DFT results

Compound & Symmetry & Case & expt. & Theory & Remark & Result \\
\hline
BiAlSb$_{2}$Te$_{6}$ & R3m, rhombohedral & +1.6% biaxial strain in the (0001) plane & - & rev-vdW-DF2 & - & electronic density of states near the Fermi level (within about 0.2 eV) 0.046 states/eV per atom; E$_{strained}$ − E$_{unstrained}$ 3.186 meV/atom; ⟨σ$_{∥}$⟩ (tension positive) 0.985 GPa \\
Fe$_{2}$PtNi & Pmmm, orthorhombic & +1.6% biaxial strain in the (010) plane & - & DFT-LDA & - & electronic density of states near the Fermi level (within about 0.2 eV) 0.751 states/eV per atom; Fermi velocity averaged over the Fermi surface 3.383 10⁵ m/s; DOS spin polarization near E$_{F}$ -34.02 %; largest atomic spin magnetic moment 2.590 μ_B \\
Cr$_{2}$ZrCN$_{2}$ & I4mm, tetragonal & -3.6% biaxial strain in the (001) plane, other dimensions held & - & r2SCAN+rVV10 & - & electronic density of states near the Fermi level (within about 0.2 eV) 0.435 states/eV per atom; DOS spin polarization near E$_{F}$ 61.36 %; largest atomic spin magnetic moment 2.741 μ_B \\
Pt$_{3}$Zn$_{3}$Sn$_{2}$ & Pmm2, orthorhombic & +1% uniaxial strain along [100] & - & r2SCAN meta-GGA & - & electronic density of states near the Fermi level (within about 0.2 eV) 0.274 states/eV per atom; E$_{strained}$ − E$_{unstrained}$ 0.235 meV/atom; stress along the uniaxial loading direction (positive for tension) 0.297 GPa \\
YZn & Pm$\bar{3}$m, cubic & on the lattice of YCu & unstrained YZn (Pm-3m): C11 99.7 GPa (single crystal, single-crystal measurement), C12 46.5 GPa (single crystal, single-crystal measurement) & DFT (PBE) & - & electronic density of states near the Fermi level (within about 0.2 eV) 1.169 states/eV per atom; Fermi velocity averaged over the Fermi surface 2.799 10⁵ m/s; modulus of rigidity (Hill average) 36.83 GPa; Hill-averaged Young's modulus 96.02 GPa; elastic stiffness c11 111.2 GPa; elastic stiffness c12 66.54 GPa \\
FeSi & F$\bar{4}$3m, cubic & - & - & DFT (PBEsol) & - & electronic density of states near the Fermi level (within about 0.2 eV) 1.531 states/eV per atom; Fermi velocity averaged over the Fermi surface 1.964 10⁵ m/s; DOS spin polarization near E$_{F}$ -70.88 %; largest atomic spin magnetic moment 1.084 μ_B; relative energy E$_{rel}$ (reference: P213 structure) 1398 meV/atom \\
ThSi & P6$_{3}$/mmc, hexagonal & started as wurtzite & - & WC & - & electronic density of states near the Fermi level (within about 0.2 eV) 0.346 states/eV per atom; Fermi velocity averaged over the Fermi surface 2.688 10⁵ m/s \\
W$_{6}$CoCu & Pm$\bar{3}$, cubic & - & - & DFT (PBEsol) & doubtful: the average over energy may be far from the value at the Fermi level itself, and can even change the other way & electronic density of states near the Fermi level (within about 0.2 eV) 1.068 states/eV per atom \\
Ta$_{3}$Se$_{4}$S$_{2}$ & - & nanosheet & - & DFT (PBEsol) & - & electronic density of states near the Fermi level (within about 0.2 eV) 0.509 states/eV per atom \\
Fe$_{3}$Co$_{2}$Pt & P$\bar{3}$m1, trigonal & - & - & rSCAN & - & electronic density of states near the Fermi level (within about 0.2 eV) 0.881 states/eV per atom; DOS spin polarization near E$_{F}$ -69.82 %; largest atomic spin magnetic moment 3.124 μ_B \\
SrCaFe2O6 & P4/mmm & +3% biaxial strain in the (100) plane, other dimensions held & - & DFT (PBE) & - & electronic density of states near the Fermi level (within about 0.2 eV) 0.227 states/eV per atom; DOS spin polarization near E$_{F}$ -24.31 %; largest atomic spin magnetic moment 2.990 μ_B; ⟨σ$_{∥}$⟩ (tension positive) 8.955 GPa \\
CoNiO$_{4}$ & - & nanosheet & - & DFT (PBEsol) & - & electronic density of states near the Fermi level (within about 0.2 eV) 0.431 states/eV per atom; DOS spin polarization near E$_{F}$ -93.01 %; largest atomic spin magnetic moment 0.720 μ_B \\
MnAl & P4/mmm & - & MnAl (τ, P4/mmm): ordered moment 1.94 μB (for Mn) & revTPSS & - & electronic density of states near the Fermi level (within about 0.2 eV) 0.509 states/eV per atom; Fermi velocity averaged over the Fermi surface 4.830 10⁵ m/s; DOS spin polarization near E$_{F}$ -40.59 %; largest atomic spin magnetic moment 2.323 μ_B \\
GaB$_{3}$N$_{2}$Sb$_{2}$ & Pmm2, orthorhombic & - & - & r2SCAN meta-GGA & - & electronic density of states near the Fermi level (within about 0.2 eV) 0.100 states/eV per atom \\
AuZnP$_{3}$ & C2/m, monoclinic & - & - & DFT (PBEsol) & - & electronic density of states near the Fermi level (within about 0.2 eV) 0.246 states/eV per atom \\
NbCrSe$_{2}$ & P$\bar{6}$m2, hexagonal & -1% biaxial strain in the (10-10) plane & - & DFT (PBEsol) & not the ground state & electronic density of states near the Fermi level (within about 0.2 eV) 0.379 states/eV per atom; Fermi velocity averaged over the Fermi surface 3.573 10⁵ m/s; DOS spin polarization near E$_{F}$ 36.66 %; largest atomic spin magnetic moment 3.400 μ_B; E$_{strained}$ − E$_{unstrained}$ 3.360 meV/atom; ⟨σ$_{∥}$⟩ (tension positive) -2.584 GPa \\
Cu3S2Se & P3m1 & at 3 GPa & - & DFT (PBEsol) & - & electronic density of states near the Fermi level (within about 0.2 eV) 0.765 states/eV per atom; modulus of rigidity (Hill average) 11.35 GPa; Hill-averaged Young's modulus 32.85 GPa; elastic stiffness c11 125.3 GPa; elastic stiffness c12 100.0 GPa; elastic stiffness c13 89.56 GPa \\
CoIrCuAl & I-4m2 & - & - & DFT (PBEsol) & - & electronic density of states near the Fermi level (within about 0.2 eV) 0.950 states/eV per atom; Fermi velocity averaged over the Fermi surface 2.605 10⁵ m/s; DOS spin polarization near E$_{F}$ -40.12 %; largest atomic spin magnetic moment 1.354 μ_B \\
Cu$_{3}$Zn$_{2}$ & R$\bar{3}$m, rhombohedral & +1.5% biaxial strain in the (0001) plane & - & DFT (PBE) & doubtful & electronic density of states near the Fermi level (within about 0.2 eV) 0.363 states/eV per atom \\
HfVS$_{4}$ & - & nanosheet, +4% biaxial strain in its plane & - & DFT (PBEsol) & - & electronic density of states near the Fermi level (within about 0.2 eV) 0.599 states/eV per atom; DOS spin polarization near E$_{F}$ 98.69 %; largest atomic spin magnetic moment 1.021 μ_B; E$_{strained}$ − E$_{unstrained}$ 27.29 meV/atom; average in-plane stress σ$_{2D}$ (+ tensile, − compressive) 3.113 N/m \\
RuCo2Cu & Cm & +1.5% biaxial strain in the (100) plane & - & DFT (PBEsol) & - & electronic density of states near the Fermi level (within about 0.2 eV) 1.301 states/eV per atom; Fermi velocity averaged over the Fermi surface 2.244 10⁵ m/s; DOS spin polarization near E$_{F}$ -31.34 %; largest atomic spin magnetic moment 1.652 μ_B \\
Ag$_{3}$Sb & P6$_{3}$/mmc, hexagonal & - & - & rSCAN & doubtful & electronic density of states near the Fermi level (within about 0.2 eV) 0.126 states/eV per atom \\
La$_{2}$CoSnO$_{6}$ & Fm$\bar{3}$m, cubic & at 5 GPa & - & DFT-LDA & - & electronic density of states near the Fermi level (within about 0.2 eV) 0.157 states/eV per atom; largest atomic spin magnetic moment 0.000 μ_B \\
CaZrMn$_{4}$Si$_{4}$ & C2/m, monoclinic & - & - & DFT (PBE) & - & electronic density of states near the Fermi level (within about 0.2 eV) 0.536 states/eV per atom; DOS spin polarization near E$_{F}$ 8.93 %; largest atomic spin magnetic moment 1.865 μ_B \\
BaAg$_{5}$ & P6/mmm, hexagonal & +0.8% biaxial strain in the (0001) plane & - & DFT (PBEsol) & doubtful & electronic density of states near the Fermi level (within about 0.2 eV) 0.510 states/eV per atom \\
LiAgB$_{2}$C$_{2}$ & P$\bar{3}$m1, trigonal & - & - & revPBE & - & electronic density of states near the Fermi level (within about 0.2 eV) 0.080 states/eV per atom \\
α-AuSe & - & started as C2/m (form 2) & - & DFT (PBE) & - & electronic density of states near the Fermi level (within about 0.2 eV) 0.170 states/eV per atom \\
ZrWS$_{4}$ & P2/m, monoclinic & at 1 GPa & - & r2SCAN+rVV10 & - & electronic density of states near the Fermi level (within about 0.2 eV) 0.514 states/eV per atom \\
FeNiB$_{2}$ & P2$_{1}$/m, monoclinic & +1.5% uniaxial strain along [100] & - & r2SCAN meta-GGA & - & electronic density of states near the Fermi level (within about 0.2 eV) 0.309 states/eV per atom \\
Li2AgP & P63/mmc & - & - & r2SCAN meta-GGA & - & electronic density of states near the Fermi level (within about 0.2 eV) 0.056 states/eV per atom \\
Hf4ZrC2N3 & Imm2 & -1% biaxial strain in the (001) plane & - & DFT (PBE) & - & electronic density of states near the Fermi level (within about 0.2 eV) 0.268 states/eV per atom; E$_{strained}$ − E$_{unstrained}$ 4.535 meV/atom; ⟨σ$_{∥}$⟩ (tension positive) -5.740 GPa \\
CuZn2O3 & I-4m2 & - & - & DFT (PBEsol) & - & electronic density of states near the Fermi level (within about 0.2 eV) 0.493 states/eV per atom; DOS spin polarization near E$_{F}$ -50.75 %; largest atomic spin magnetic moment 0.524 μ_B \\